[hybrid DFT (HSE06)] monoclinic InMg2CuSe4 (space group Cm): calculated least direct gap = 1.03 eV, calculated band gap with spin-orbit coupling = 1.01 eV
[hybrid DFT (HSE06)] KMgSb (space group P4/nmm): calculated least direct gap = 1.90 eV, calculated band gap with spin-orbit coupling = 1.68 eV
[hybrid DFT (HSE06)] triclinic PbAgTlAs2S5 (space group P-1): calculated least direct gap = 2.42 eV, calculated band gap with spin-orbit coupling = 2.09 eV
[hybrid DFT (HSE06)] tetragonal SnBeAg2S4 (space group I-42m): calculated least direct gap = 1.46 eV, calculated band gap with spin-orbit coupling = 1.45 eV
[hybrid DFT (HSE06)] orthorhombic SnAg2TeS2 (space group Imm2): calculated least direct gap = 0.94 eV
[hybrid DFT (HSE06)] ilmenite lithium niobate: calculated least direct gap = 5.50 eV, calculated band gap with spin-orbit coupling = 5.50 eV; vs experimental value: LiNbO3 (R3c): smallest direct gap = 3.9 eV (single crystal, 298 K, direct transition); LiNbO3 (ferroelectric, R3c): optical gap = 3.78 eV (direct, optical absorption)
[hybrid DFT (HSE06)] orthorhombic VCu2RbS4 (space group Ama2): calculated least direct gap = 2.23 eV; vs experimental value: band gap = 1.45 eV (optical measurement)
[hybrid DFT (HSE06)] cubic BeCd3Te4 (space group P-43m): calculated least direct gap = 2.03 eV